First-principles data

Compound, Space group, System, Theory, Remark, Result, expt.
rhombohedral CdSeTeZn, R3m, "(11-20) slab, film thickness 6.6 Å", PBE, -, calculated band gap 1.52 eV, -
monoclinic ordered Zr0.5Ti0.5O2, C2/m, "(110) slab, film thickness 3.6 Å", PW91, doubtful: it includes the strain energy of another functional's geometry, surface energy 0.55 J/m2, -
orthorhombic cobalt ditelluride, -, "(010) slab, film thickness 15.7 Å", PBE, -, work function 4.75 eV, -
MoGeSi, C2/m, -, MACE-MPA-0 (machine-learned potential), without LO-TO splitting, top optical phonon 369 cm-1, -
rhombohedral ordered SnS0.5Se0.5, R-3m, "Cl_Se, x_Cl = 25%", TPSS, -, calculated gap between filled and empty levels 0.000 eV, -
rock-salt barium telluride, -, "(110) slab, film thickness 12.5 Å", PBEsol, doubtful: it includes the strain energy of another functional's geometry, surface energy 0.56 J/m2, -
monoclinic AsIn6P4Sb, Pm, "neutral V_In (site 1 of 6), pure-element reservoirs, 24-atom supercell", PBE, doubtful: it includes the strain energy of another functional's geometry, defect formation energy 3.38 eV, -
Sr2Pd2In, C2/c, -, BLYP, -, density of states within about 0.4 eV of the Fermi level 0.483 states/eV per atom, -
orthorhombic Co2Si (dicobalt silicide), Pnma, "(010) slab, film thickness 3.7 Å", SevenNet-0 (machine-learned potential), -, surface energy 2.11 J/m2, -
triclinic Al3AsIn3P5, P1, -, PBE+D3(BJ), doubtful: it includes the strain energy of another functional's geometry, energy of formation -0.35 eV/atom, -
trigonal ordered Hf0.5Ti0.5Se2, P-3m1, -, PBE+D3(BJ), -, lattice constant a 3.609 Å; lattice constant c 11.90 Å, -
rhombohedral Cd2Pb3SeTe4, R-3m, -, MACE-MPA-0 (machine-learned potential), -, energy of formation -0.41 eV/atom, -
karrooite (magnesium dititanate), Cmcm, "(001) slab, film thickness 10.1 Å", PBEsol, -, electron affinity 4.14 eV, -
trigonal Al2Ga3InN6, P3m1, "neutral N_i, 36-site supercell", r2SCAN, -, net spin moment of the cell 1 μB; largest spin moment on one atom 0.460 μB, -
triclinic GeO8Si2Sn, P1, -, PBEsol, -, shear modulus (Hill average) 21.28 GPa; Young's modulus (Hill average) 40.65 GPa; highest zone-centre vibration of the computed cell 1127 cm⁻¹; Poisson's ratio (Hill average) -0.045; longitudinal speed of sound in a polycrystal 3.483 km/s; transverse speed of sound in a polycrystal 2.515 km/s, -
zinc-blende GaN, F-43m, "O substituting for N, 1 in 16", PBE, doubtful, substitution energy -1.07 eV, -
MAX-phase niobium gallium carbide, -, "neutral Ga_i, pure-element reservoirs, 32-atom supercell", MACE-MPA-0 (machine-learned potential), -, defect formation energy 0.57 eV, -
rhombohedral AlO4ScZn, R3m, "In_Sc, sublattice concentration 1/4", LDA, -, lattice constant a 3.199 Å; lattice constant c 25.16 Å; mean distance from the doped site to its 6 nearest neighbours 2.158 Å; change in volume per atom 1.160 %, -
modderite (cobalt arsenide), -, "(010) slab, film thickness 5.2 Å", r2SCAN+rVV10, doubtful, net moment 0.32 μB/atom, -
Pd (palladium), -, "Pt_Pd, sublattice concentration 1/27", PBEsol, -, lattice constant a 3.876 Å; mean distance from the doped site to its 12 nearest neighbours 2.742 Å; change in volume per atom 0.096 %, -
tetragonal Ta2N (ditantalum nitride), I41/amd, -, LDA, -, density of states within about 0.2 eV of the Fermi level 0.394 states/eV per atom, -
monoclinic ordered Ge0.2Si0.8, C2/m, "(100) slab, 16.9-Å-thick slab passivated with hydrogen", HSE06@PBE, -, calculated smallest direct gap 1.554 eV, -
rhombohedral Ba2BiO6Ta, R-3, -, PBE, -, lattice constant a 6.156 Å; lattice constant c 14.86 Å, -
cubic LiNaTe4Zn3, P-43m, -, PBEsol, -, highest zone-centre vibration of the computed cell 376.0 cm⁻¹; energy of mixing from Na2Zn3Te4 and Li2Zn3Te4 in the P-43m structure 5.219 meV/atom, -
tetragonal IrNa4O4, I4/m, "(001) slab, film thickness 7.0 Å", PBEsol, -, work function 3.32 eV, -
4H-silicon carbide, -, "(10-10) slab, 10.7-Å-thick slab passivated with hydrogen", PBE, -, surface energy relative to the bulk and H2 molecules -0.090 J/m², -
trigonal ordered Mg0.5Zn0.5O, P3m1, "F_O (next to 3 Mg and 1 Zn), sublattice concentration 1/18", PBE, -, substitution energy 0.35 eV, -
HfO2, C2/m, "(100) surface, 6.3 Å film", PBE, -, surface energy 1.58 J/m2, -
monoclinic Bi2S3Sb2SeTe2, Pm, "ultrathin sheet, 1-layer-thick film", HSE06@PBE, doubtful, ionization energy 5.99 eV, -
α-tantalum hemicarbide, P-3m1, "neutral V_C, 27-atom supercell, C-rich conditions", r2SCAN, doubtful, defect formation energy 3.34 eV, -
hexagonal Ti2Zr, P6/mmm, "Y_Zr, x_Y = 25%", PBEsol, -, density of states within about 0.4 eV of the Fermi level 1.114 states/eV per atom, -
2H-molybdenum ditelluride, -, "ultrathin sheet, 4-layer", optB88-vdW, -, electron affinity 4.11 eV, "MoTe2 (P63/mmc): electron affinity = 4.14 eV (film, 5.6 nm, UPS valence edge combined with the Tauc gap)"